First-principles data

Task: estimate the HISS result for PdRhLa₂Ge₄ (Amm2).
Answer: calculated bandgap energy 0.00 eV

Q: What does HISS+SOC give for IrPd2AgO6 (R3) (remark: doubtful)?
A: The calculated bandgap energy is 0.81 eV.

Task: estimate the r2SCAN meta-GGA result for the (111) face of lithium hexahydridoplatinate(IV) (Fm3̄m) (3.8 Å film).
Answer: calculated bandgap energy 4.27 eV

Q: What does r2SCAN meta-GGA give for the ordered MgGe₀.₅Si₀.₅O₃(010) surface (P2₁/c) (7.6 Å film)?
A: The calculated bandgap energy is 3.27 eV.

Q: What does HISS give for InZn₃Pt₄Mg₄ (P4̄3m)?
A: The calculated bandgap energy is 0.00 eV.

Task: estimate the DFT (PBEsol) result for the GaMn₂W(110) surface (Fm3̄m) (8.3 Å film).
Answer: calculated bandgap energy 0.00 eV

Task: estimate the HSE06 hybrid DFT result for the Fe₂La₃N₃P₂(100) surface (I4/mmm) (3.8 Å film).
Answer: calculated bandgap energy 0.00 eV

Task: estimate the HSEsol result for the (101) surface of Au8Al (I4/mmm) (3.6 Å film).
Answer: calculated bandgap energy 0.00 eV

Q: What does DFT (PBEsol) give for the RuPdF₆(101̄0) surface (R3̄) (4.3 Å film)?
A: The calculated bandgap energy is 0.00 eV.

In the lab, bulk Bi2OS2 (tetragonal layered, CeOBiS2 type, P4/nmm) shows a band gap of 0.99 eV (powder, diffuse reflectance).
Task: estimate the TASK result for a sheet of Bi2OS2 (C2/m) (2 layers).
Answer: calculated bandgap energy 2.60 eV

Q: What does HSE06 hybrid DFT give for the BeCs₂O₂(010) surface (C2/m) (11.7 Å film)?
A: The calculated bandgap energy is 2.85 eV.

Task: estimate the r2SCAN meta-GGA result for Bi₂CeLi₃ (P3̄m1).
Answer: calculated bandgap energy 0.40 eV